Calculated properties

TaTiV2Si8 (space group C222); r²SCAN; mean density of states in a window of roughly ±0.4 eV centred on EF: 0.356 states/eV per atom; TiVSi4–TaVSi4 mixing energy (F222 endmembers as reference): 0.515 meV atom⁻¹
Pb3S2Se (space group P-3m1), Sb substituting for Pb (next to 6 S), 1 in 12; PET-OMat-S (machine-learned potential) (remark: doubtful); substitution energy: 1.08 eV
Nb2Cr2CN (space group P4mm); GGA-PBEsol; calculated bandgap: 0.00 eV
wurtzite InAs (space group P63mc); DFT-LDA; cell volume per atom: 27.2 Å³ per atom [experimental value: InAs (F-43m): volume = 27.79 Å³/atom (diffraction)]
InGaAl2O6 (space group R3), neutral In vacancy, relative to the pure elements, supercell of 40 atoms; PET-OMat-S (machine-learned potential); formation enthalpy: 7.16 eV
rutile VO2 (space group P42/mnm), (100)-oriented surface, 6.8 Å thick film; DFT-LDA; mean density of states in a window of roughly ±0.2 eV centred on EF: 0.503 states/eV per atom; spin polarization near EF: 41.66 %; maximum atom-resolved spin moment: 0.959 μ_B
zinc-blende GaBi, (110)-oriented surface, 11.2 Å thick film; GGA-PBEsol (remark: doubtful); mean density of states in a window of roughly ±0.2 eV centred on EF: 0.055 states/eV per atom
CaFeOS (space group P63mc), N atom occupying an O lattice site, 1 of 8 replaced; GGA-PBEsol (remark: not the ground state; doubtful); mean density of states in a window of roughly ±0.4 eV centred on EF: 0.593 states/eV per atom; spin polarization near EF: -63.22 %; net μ_spin per cell: 23.32 μ_B; maximum atom-resolved spin moment: 2.872 μ_B
In3Ga2AlP6 (space group P3m1), Pb atom occupying a Ga lattice site (site 1 of 2), 1 of 6 replaced; r2SCAN+D3(BJ) (remark: doubtful); net μ_spin per cell: 0.250 μ_B; maximum atom-resolved spin moment: 0.025 μ_B
BaHfSe6, two-dimensional structure; GGA-PBE (remark: doubtful); mean density of states in a window of roughly ±0.4 eV centred on EF: 0.408 states/eV per atom
Re4As6S3 (space group R3m); GGA-PBEsol; lattice constant a: 6.969 Å; c-axis lattice parameter: 17.13 Å
hcp Hf, (10-10)-oriented surface, 8.2 Å thick film; r²SCAN; mean density of states in a window of roughly ±0.2 eV centred on EF: 1.267 states/eV per atom
NiFe (space group Pmmn); r²SCAN; net spin moment: 1.71 μB/atom [experimental value: Fe0.5Ni0.5 (alloy, Fm-3m): saturation moment per atom = 1.69 μB (experimental value quoted from Swartzendruber et al.)]
W2MoSi6 (space group C222); GGA-PBE; bulk modulus: 216 GPa
Nb4VSe8 (space group P63/mmc), neutral Se vacancy (3-fold site), relative to the pure elements, supercell of 26 atoms; r²SCAN (remark: doubtful: it includes the strain energy of another functional's geometry); formation enthalpy: 3.12 eV
MgZn3Ge4O12 (space group C2); GGA-PBEsol; MgGeO3–ZnGeO3 mixing energy (C2/c endmembers as reference): -1.383 meV atom⁻¹